Task: estimate the PBEsol result for PrTlTe₂ (space group R-3m).
Answer: atomic volume 34.7 Å3/atom

Task: estimate the PET-OMat-S (machine-learned potential) result for PtCoMn₄ (space group P2₁/m).
Answer: atomic volume 12.5 Å3/atom

Task: estimate the HSE06 result for Rh₄Bi₃PS₄ (space group R3).
Answer: atomic volume 18.3 Å3/atom

Q: What does SevenNet-l3i5+D3(BJ) (machine-learned potential) give for BaAs₂F₈ (space group C2/m)?
A: The atomic volume is 14.8 Å3/atom.

Task: estimate the rev-vdW-DF2 result for BaSrBi₄O₈ (space group Cm).
Answer: atomic volume 18.8 Å3/atom

Q: What does PBEsol give for FeCoNi (space group P4/mmm)?
A: The atomic volume is 10.6 Å3/atom.

Task: estimate the MACE-MPA-0 (machine-learned potential) result for Ni₂AlP (space group P2₁/c).
Answer: atomic volume 12.5 Å3/atom

Q: What does PBEsol give for CaCuPd₃Zn₂ (space group Fmm2)?
A: The atomic volume is 15.6 Å3/atom.

Q: What does SevenNet-l3i5+D3(BJ) (machine-learned potential) give for Bi₂Te₂O (space group C2/m)?
A: The atomic volume is 26.9 Å3/atom.

Task: estimate the MACE-MPA-0 (machine-learned potential) result for MgAl₂GeO₆ (space group C2/c).
Answer: atomic volume 11.6 Å3/atom

Task: estimate the PBEsol result for SrIr₂Ge₂ (space group I4/mmm).
Answer: atomic volume 18.7 Å3/atom

Q: What does PBEsol give for Hf₄ZrSc₃Al₁₂ (space group P1)?
A: The atomic volume is 18.2 Å3/atom.

Q: What does HSE06 give for Na₆OTe₂ (space group P-3m1)?
A: The atomic volume is 23.3 Å3/atom.

Q: What does PET-MAD-S 1.6 (machine-learned potential) give for Ag₃BiTe₄ (space group Pmn2₁)?
A: The atomic volume is 34.3 Å3/atom.

Task: estimate the HSE06 result for Y₅ScN₆ (space group C2/m).
Answer: atomic volume 14.0 Å3/atom

Task: estimate the PET-OMat-S (machine-learned potential) result for CsCrSe₂ (space group R3m).
Answer: atomic volume 26.8 Å3/atom

Task: estimate the PET-OMat-S (machine-learned potential) result for LaPdNiSb₂ (space group P4/nmm).
Answer: atomic volume 21.6 Å3/atom

Q: What does MACE-MPA-0 (machine-learned potential) give for MgLa₂Zn (space group P4/mmm)?
A: The atomic volume is 28.8 Å3/atom.

Task: estimate the WC result for Li2ZnSiS2Te2 (space group C2).
Answer: atomic volume 22.9 Å3/atom

Q: What does PET-OMat-S (machine-learned potential) give for YAuSi (space group P-62m)?
A: The atomic volume is 19.8 Å3/atom.
In experiments on YAuSi (P63mc), the volume is 20.03 Å³/atom (diffraction).

Task: estimate the MACE-MPA-0+D3(BJ) (machine-learned potential) result for SnGe₂SiTe₂S₆ (space group P1).
Answer: atomic volume 26.4 Å3/atom

Task: estimate the LDA result for Mg₆SiCTe₂ (space group Fm-3m).
Answer: atomic volume 20.5 Å3/atom

Task: estimate the PET-MAD-S 1.6 (machine-learned potential) result for Cu₃AgSb₄S₈ (space group Pm).
Answer: atomic volume 21.7 Å3/atom

Q: What does HSE06 give for Ba4As2Se (space group Fd-3m)?
A: The atomic volume is 45.6 Å3/atom.